{"compound": "Cs2CaGeCl6", "space_group": "Fm-3m", "method": "DFT-HSE06", "calculated band gap [eV]": 4.8}
{"compound": "InGa3TeSeS2", "space_group": "Cm", "method": "revPBE0+SOC", "calculated band gap [eV]": 2.1}
{"compound": "AlBN2", "space_group": "Pmc2_1", "system": "(100)-plane biaxial strain: -1.2%", "method": "DFT-HSE06", "calculated band gap [eV]": 5.8}
{"compound": "Pt", "space_group": "Fm-3m", "system": "+0.5% biaxial strain in the (110) plane", "method": "DFT-HSE06", "calculated band gap [eV]": 0.0, "experimental value": "unstrained Pt (Fm-3m): band gap = 0 eV (a metal, no gap)"}
{"compound": "LaPd2Al", "space_group": "P6_3/mmc", "method": "mBEEF", "calculated band gap [eV]": 0.0}
{"compound": "ferroelectric LiNbO3", "space_group": "R3c", "system": "+2.4% shear, axes [0001] and [1-100]", "method": "DFT-r2SCAN", "calculated band gap [eV]": 4.0, "experimental value": "unstrained LiNbO3 (R3c): band gap = 3.97 eV (optical absorption edge)"}
{"compound": "GeMo2SiSb2", "space_group": "P-4m2", "method": "DFT-HSE06", "calculated band gap [eV]": 0.0}
{"compound": "CoAlSi", "space_group": "P2_1/m", "system": "pressurized to 3 GPa", "method": "DFT-HSE06", "calculated band gap [eV]": 0.0}
{"compound": "KSnH", "space_group": "P21/m", "method": "HSE12", "calculated band gap [eV]": 1.0}
{"compound": "A15 V3Sb", "space_group": "Pm-3n", "method": "DFT (LDA)", "calculated band gap [eV]": 0.0, "experimental value": "band gap = 0 eV (A15, a metal, no gap)"}
{"compound": "GaAl4P2As3", "space_group": "R3m", "method": "evGW@r2SCAN", "calculated band gap [eV]": 1.9}
{"compound": "Ti2Al", "space_group": "I4/mcm", "method": "DFT-HSE06", "calculated band gap [eV]": 0.0}
{"compound": "Ba3B2Hf3O12", "space_group": "P-62m", "method": "r2SCAN+D3(BJ)-ATM", "calculated band gap [eV]": 4.3}
{"compound": "Ti2NbC", "space_group": "C2/m", "method": "rev-vdW-DF2", "calculated band gap [eV]": 0.0}
{"compound": "CsScO2", "space_group": "P4/nmm", "method": "DFT-PBEsol", "calculated band gap [eV]": 3.4}
{"compound": "Ni4Al3Ge", "space_group": "Im-3m", "method": "DFT-PBEsol", "calculated band gap [eV]": 0.0}
{"compound": "LiFeF6", "space_group": "R-3", "system": "+5.4% shear strain between [0001] and [11-20]", "method": "DFT-PBEsol", "calculated band gap [eV]": 1.5}
{"compound": "chalcopyrite CuGaS2", "space_group": "I-42d", "system": "(001)-plane biaxial strain: +0.75%", "method": "GW (G0W0@HSE06)", "calculated band gap [eV]": 2.1, "experimental value": "unstrained CuGaS2 (chalcopyrite, I-42d): band gap = 2.5 eV"}
{"compound": "RuRh2Ga3", "space_group": "P4/mmm", "method": "HISS", "calculated band gap [eV]": 0.0}
{"compound": "Nb2RuCu", "space_group": "P4/mmm", "method": "DFT-HSE06", "calculated band gap [eV]": 0.0}
{"compound": "LaRh2PtB", "space_group": "P4/mmm", "method": "DFT-PBEsol", "calculated band gap [eV]": 0.0}
{"compound": "B5N3PAs", "space_group": "Imm2", "system": "+1.5% biaxial strain in the (100) plane", "method": "B3PW91", "calculated band gap [eV]": 1.8}
{"compound": "BaMg2Sb2O8", "space_group": "R-3", "system": "same cell size and shape as BaMg2As2O8", "method": "DFT-r2SCAN", "calculated band gap [eV]": 3.0}
{"compound": "Mg6GeO8", "space_group": "Fm-3m", "method": "LDA+U", "calculated band gap [eV]": 4.5}